r2SCAN, at 300 K with vibrations predicts that FeB-type hafnium monosilicide has a mean atomic volume at room temperature (r²SCAN, lattice vibrations included) of 17.07 Å³ per atom. Measurements on HfSi (Pnma) find a volume of 16.97 Å³/atom (diffraction).